{"compound": "MgLi6Te4", "space_group": "R-3m", "method": "r2SCAN+rVV10", "heat of formation [eV/atom]": -1.13}
{"compound": "Sn3ZrO8", "space_group": "Pmmm", "system": "pH: 7", "method": "a Pourbaix diagram (r2SCAN, with tabulated energies of ions and oxides)", "Gibbs free energy relative to the stable Pourbaix phases at 1.23 V and pH 7 [eV/atom]": 0.02, "fraction of non-O, non-H atoms dissolved or released as gas at pH 7 and 1.23 V [%]": 0.00, "V(O-containing solid products)/V(parent) at pH 7, E = 1.23 V": 1.0}
{"compound": "Pb3Zr2TiO9", "space_group": "P3m1", "method": "G₀W₀@r2SCAN (with r2SCAN's spin-orbit coupling added)", "theoretical lowest direct G₀W₀ quasiparticle gap including SOC [eV]": 4.42, "theoretical energy of the minimum direct gap above Eg in G₀W₀ with SO coupling [eV]": 0.00}
{"compound": "Ba2Zr2Al7Pb", "space_group": "P-3m1", "system": "(0001) surface", "method": "r2SCAN meta-GGA", "surface energy γ [J/m^2]": 0.23}